PBEsol gives MoSnSi (space group P3_212) (-1% biaxial strain in the (0001) plane) a lowest zone-centre optic mode frequency (negative when imaginary) of 108.3 1/cm.
rev-vdW-DF2 gives SeBr (space group Aea2) (at 4 GPa) a hole conductivity effective mass (directional harmonic mean) of 0.384 m_0.
In the lab, PbSe (Fm-3m) shows a shear modulus of 25.4 GPa, a Young's modulus of 66.9 GPa (clausthalite), a C11 of 117.8 GPa (cubic, single crystal, 298 K), a C12 of 19.7 GPa (rock salt, 77.4 K), a C44 of 16.42 GPa (rock salt, 195.8 K) and a Poisson's ratio of 0.291 (isotropic average of measured elastic constants). GFN1-xTB (tight binding) predicts that B1 PbSe has a polycrystalline shear modulus in the Voigt-Reuss-Hill approximation of 48.16 GPa, a Young's modulus E in the Hill approximation of 123.9 GPa, a C11 of 288.3 GPa, a C12 of 1.05 GPa, a C44 of 18.19 GPa and a Poisson's ratio from the Hill-averaged bulk and shear moduli of 0.287.
MACE-MPA-0 (machine-learned potential) gives a sheet of GeSe (remark: doubtful: it relaxed to a cell whose proportions differ from the given one's by over 8%; without LO-TO splitting) a top zone-centre optical mode of 222 1/cm.
In the lab, NbN (Fm-3m) shows a volume of 10.52 Å³/atom (diffraction). r²SCAN+rVV10 gives rock-salt NbN a cell volume per atom of 11 Å³/atom.
r2SCAN predicts that trigonal K3NaSe2O8 (+3% uniaxial strain along [1-100]) (remark: without LO-TO splitting) has a top zone-centre optical mode of 928 1/cm.
PBE gives IrPt3Ge2Si2 (space group Pm) (+3% biaxial strain in the (001) plane) a length of lattice vector a of 5.778 angstrom, a lattice constant b of 3.780 angstrom, a c-axis length of 5.984 angstrom, a density ρ of 12.44 g/cm3, a mean nearest-neighbour distance of 2.455 angstrom and a shortest center-to-vertex distance in the Pt coordination polyhedron of 2.399 angstrom.
PBEsol gives CoAl2 (space group I4/mmm) a formation energy of -0.4 eV/atom.
PET-OMat-S+D3(BJ) (machine-learned potential) predicts that BaSrTi2O6 (space group Fm-3m) (+1.5% biaxial strain in the (110) plane, other dimensions held) has an energy relative to the unstrained structure of 7.100 meV atom⁻¹ and a mean biaxial stress (tension positive) of 5.855 GPa.
SevenNet-0 (machine-learned potential) predicts that Cd3PBi (space group Cmme) (at 2 GPa) (remark: doubtful: it relaxed to a cell whose proportions differ from the given one's by over 8%) has a cell volume per atom of 26 Å³/atom.
PBEsol+D3(BJ) gives CdHgTe2 (space group P4/mmm) a near-Fermi-level density of states (DOS, window half-width ≈ 0.2 eV) of 0.482 states/eV per atom and a mean magnitude of the group velocity on the Fermi surface of 6.969 10⁵ m/s.
PET-OMat-S (machine-learned potential) gives Mn2TeSe (space group R-3m) a cell volume per atom of 22 Å³/atom.
MACE-MPA-0 (machine-learned potential) gives TiWSi4 (space group Amm2) (remark: doubtful: it relaxed to a cell whose proportions differ from the given one's by over 8%) a formation energy of -0.3 eV/atom.
PBE+U gives MgZnO2 (space group P-6m2) (-1.5% biaxial strain in the (10-10) plane) a hole conductivity effective mass (directional harmonic mean) of 1.079 m_0, an energy relative to the unstrained structure of 2.831 meV atom⁻¹ and a mean biaxial stress (tension positive) of -2.566 GPa.
MACE-MPA-0 (machine-learned potential) gives Hf2SnSiO8 (space group I-4m2) (-1% biaxial strain in the (001) plane) a cell volume per atom of 12 Å³/atom.
r2SCAN gives HfMo2TiO8 (space group P2/m) a theoretical bandgap energy of 0.0 eV.
r2SCAN gives Ca2Pb (space group Fm-3m) a density ρ of 4.353 g/cm3, a mean nearest-neighbour distance of 3.290 angstrom, a length of lattice vector a of 7.597 angstrom and an average nearest-neighbor distance at the 4-coordinate Ca site of 3.290 angstrom.
r²SCAN+rVV10 gives RuCoPtIr (space group P4mm) (on the lattice of RuCoPtNi) a theoretical bandgap energy of 0.0 eV.
r2SCAN predicts that GeSi2O6 (space group C2) (+1% biaxial strain in the (100) plane) has an electron band mass of 0.53 m_0.
PET-OMAD-S (machine-learned potential) gives WMoO6 (space group Amm2) (+3.6% shear strain between [100] and [010]) an energy relative to the unstrained structure of 3.384 meV atom⁻¹ and a tangential stress of 2.130 GPa.
PBE gives BaMgAs (space group I4/mmm) a density ρ of 4.023 g/cm3, a mean nearest-neighbour distance of 2.817 angstrom, a c-axis length of 15.23 angstrom and an average first-shell bond length around the Mg site of 2.553 angstrom.
PBEsol gives NaBaCeNbO6 (space group F-43m) a cell volume per atom of 15 Å³/atom.
PBE gives Ni2InSb (space group Immm) (at 6 GPa) a maximum distance from Ni to its first-shell neighbors of 3.153 angstrom and a change in cell volume of -5.109 %.
optB88-vdW predicts that PtPd2Ni3Si3 (space group Pm) has a cell volume per atom of 13 Å³/atom.